Simulation summary

rhombohedral K2TaSbO6 (R-3, #148), on the lattice of Ag2TaSbO6 by PW91 → theoretical band gap 2.95 eV
orthorhombic Mg4HfTiO8 (P222_1, #17), +1.6% biaxial strain in the (001) plane by HSE06 → theoretical band gap 5.33 eV
Ge3Hf3N8 (P-6) by PBE0 → theoretical band gap 3.41 eV
monoclinic YScTa2O8 (P2, #3), +2% uniaxial strain along [010] by PBEsol0 → theoretical band gap 6.48 eV
cubic SrTiO3 (Pm-3m, #221), on the lattice of SrZrO3 by GGA-PBE → theoretical band gap 1.51 eV; vs observed: unstrained SrTiO3 (Pm-3m): band gap = 3.2 eV (powder, photoelectrochemical photocurrent spectrum)
half-Heusler ZrCoBi, -0.75% uniaxial strain along [110] by B3LYP → theoretical band gap 1.87 eV
tetragonal HfZrSn2O8 (P-4m2, #115) by HSEsol → theoretical band gap 4.76 eV
monoclinic Sb2As2Se3Te3 (Pm, #6), +2.4% uniaxial strain along [100], other dimensions held by HSE06@PBE → theoretical band gap 0.42 eV
InScO3 (R-3c) by r²SCAN+D3(BJ) → theoretical band gap 2.57 eV
trigonal TaMo2SnSe3S5 (P3m1, #156) by rVV10 → theoretical band gap 0.00 eV
β-Sn3N4, +1% biaxial strain in the (0001) plane by GGA-PBEsol → theoretical band gap 0.00 eV; vs observed: unstrained Sn3N4 (γ, spinel, Fd-3m): band gap = 1.55 eV
HfCrN2 (P3m1) by r²SCAN → theoretical band gap 0.00 eV
trigonal Hf5S2Se8 (P-3m1, #164), +3% biaxial strain in the (0001) plane, other dimensions held by GGA-PBEsol → theoretical band gap 0.50 eV; vs observed: unstrained HfS0.4Se1.6 (alloy, CdI2-type layered hexagonal, P-3m1): band gap = 1.35 eV (300 K, optical absorption)
tetragonal NaLiCu2Se2 (P4mm, #99) by HSE06 → theoretical band gap 1.53 eV
tetragonal Mg2Co3Pd3C2 (P-4m2, #115) by r²SCAN → theoretical band gap 0.00 eV
monoclinic Rb2TaNbO6 (Pm, #6) by SCAN → theoretical band gap 2.44 eV
orthorhombic TaNb3O8 (Cmmm, #65), -0.5% uniaxial strain along [001] by r²SCAN → theoretical band gap 0.00 eV
orthorhombic Ga2AsSb (Pmm2, #25) by HSEsol → theoretical band gap 0.64 eV; vs observed: GaAs0.5Sb0.5 (alloy, F-43m): band gap = 0.81 eV
FeGe2 (Fmmm), at 20 GPa by GGA-PBEsol → theoretical band gap 0.00 eV; vs observed: FeGe2 (I4/mcm) at ambient pressure: band gap = 0 eV (metallic, no gap)
Ge3Si3N8 (Pm) by HSE06@PBE → theoretical band gap 4.58 eV
AlB5N6 (P-62m) by PBE+D3 → theoretical band gap 3.38 eV
cubic Y2RuAlO6 (Fm-3m, #225), at 20 GPa by r²SCAN+rVV10 → theoretical band gap 0.00 eV
trigonal CsCu3S2 (P-3m1, #164), -4.5% uniaxial strain along [1-100], other dimensions held by WC → theoretical band gap 1.55 eV
BiSbTe3 (R3m) by optB86b-vdW (remark: doubtful: the gap is so narrow that the bands may be crossed or inverted) → theoretical band gap 0.06 eV